Computed values

dicobalt silicide (Pnma), spin-unpolarized by GGA-PBE → volume 10.6 A^3/atom [observed: Co2Si (Pnma): volume 10.89 Å³/atom (diffraction)]
CoNi (Pm-3m) by PET-OMat-S (machine-learned potential) → volume 10.9 A^3/atom
In2AlSb3 (I-4m2) by DFT-LDA → volume 31.5 A^3/atom
Hf3ZrCN3 (R3m), +1% uniaxial strain along [0001] by GGA-PBE → volume 12.1 A^3/atom
B2 CoAl (Pm-3m) by GGA-PBE → volume 11.7 A^3/atom
NaO2 (P42/mnm) by GGA-PBEsol → volume 12.9 A^3/atom [observed: NaO2 (Pnnm): volume 13.53 Å³/atom (diffraction)]
ZrHfSi4 (F222) by PET-OMat-S (machine-learned potential) → volume 16.5 A^3/atom
SnPbSi2Ge4 (I-4), +2% biaxial strain in the (001) plane by GGA-PBE → volume 26.8 A^3/atom
MgCu2PbTe4 (I-4) by GGA-PBE → volume 31.7 A^3/atom
YScIn2Al2N6 (P3m1), +0.5% uniaxial strain parallel to [0001] by GGA-PBEsol → volume 11.3 A^3/atom
manganese aluminum (Pm-3m) by PET-OMat-S (machine-learned potential) (remark: not the ground state) → volume 12.7 A^3/atom
WMoS2Te2 (P-6m2), +1.6% (10-10) biaxial strain by DFT-LDA → volume 20.6 A^3/atom
GaVS4 (Cmmm), at 10 GPa by GGA-PBEsol → volume 16.9 A^3/atom
Cu2AlGaO4 (P-3m1), at 3 GPa by MACE-MPA-0 (machine-learned potential) → volume 10.6 A^3/atom
NaNbO3 (Amm2) by PET-OMat-S (machine-learned potential) → volume 13.1 A^3/atom [observed: NaNbO3 (Pbcm): volume 11.89 Å³/atom (diffraction)]
bcc iron, -3% (001) biaxial strain by GGA-PBE → volume 11.0 A^3/atom [observed: unstrained Fe (Im-3m): volume 11.70 Å³/atom (8 K, diffraction)]